DFT results

chalcopyrite copper aluminum diselenide | HSE06+D3 | calculated band gap 2.48 eV; vs experimental value: band gap 2.67 eV (chalcopyrite, 298 K)
ZnWO4 in P2/c | r2SCAN+D4 | elastic constant C33 306 GPa | elastic constant C44 69.6 GPa | elastic constant C66 29.6 GPa
γ-germanium nitride in Fd-3m | r2SCAN+D3 | isotropic shear modulus 185 GPa | isotropic Young's modulus 447 GPa | isotropic Poisson's ratio 0.206 | elastic constant C11 414 GPa | elastic constant C12 173 GPa | elastic constant C13 173 GPa; vs experimental value: shear modulus 188 GPa (laser ultrasonics)
monoclinic indium tantalate, on the r2SCAN structure | evGW0 | calculated least direct gap 6.16 eV
Cs2 Cu1 Nb1 Se4 in Fddd | r2SCAN+rVV10 | formation energy -1.16 eV per atom
chalcopyrite CdSnP2 in I-42d | PBE0 | calculated band gap 1.78 eV; vs experimental value: band gap 1.17 eV
C54 TiSi2 in Fddd | BEEF-vdW | volume 14.0 Å³ per atom; vs experimental value: volume 14.14 Å³/atom (diffraction)
LiTi2O4 spinel | r2SCAN+D4 (remark: without LO-TO splitting) | highest zone-center phonon 642 cm⁻¹; vs experimental value: LiTi2O4 (Fd-3m): highest zone-centre phonon 625 cm⁻¹ (at 294 K, by Raman scattering, on a single-crystalline film)